Computed values

With vdW-DF3-opt2, we obtain for antimony telluroiodide (space group C2/m) a cell volume per atom of 35.1 Å³/atom. In the lab, it shows a volume of 34.63 Å³/atom (diffraction).
Calculations on B$_2$BaCuO$_5$ (space group C2) with PBEsol yield a unit cell dimension a of 6.411 Å, a cell length b of 9.111 Å, a c lattice constant of 4.029 Å and a β of 96.61 deg. Measurements on it find a = 6.485, b = 9.165, c = 3.971 Å (on the paper's own axes).
Calculations on dicalcium ferrite (space group Pnma) with revPBE yield a unit cell dimension a of 5.530 Å, a cell length b of 14.953 Å and a c lattice constant of 5.628 Å. As measured, it has a = 5.39, b = 14.68, c = 5.64 Å (diffraction, on the paper's own axes).
With HSE06+D3, we obtain for Heusler Co2FeGe (space group Fm-3m) a cell volume per atom of 11.3 Å³/atom.
Calculations on orthorhombic gadolinium orthoferrite with PBEsol (remark: the highest polar mode's) yield an ω$_{TO}$(Γ) of 514 cm⁻¹.
With revPBE, we obtain for Cr$_3$Ir (space group Pm$\bar{3}$n) a longitudinal elastic wave velocity of 5.53 km/s, a shear-wave speed of 3.06 km/s and a Debye temperature θ$_D$ of 431 K. Experiment gives it a Debye temperature of 449 K (A15).
Calculations on orthorhombic ruthenium sesquisilicide with PBE0 yield a cell volume per atom of 13.5 Å³/atom. Measurements on Ru2Si3 (Pbcn) find a volume of 13.45 Å³/atom (diffraction).
With r2SCAN+D3, we obtain for Cr2GaC (space group P63/mmc) an isotropic shear modulus of 98.0 GPa, an isotropic Young's modulus of 241 GPa, a polycrystalline Poisson's ratio ν of 0.229, a single-crystal elastic constant C11 of 269 GPa, a single-crystal elastic constant C12 of 96.6 GPa and a single-crystal elastic constant C13 of 77.7 GPa.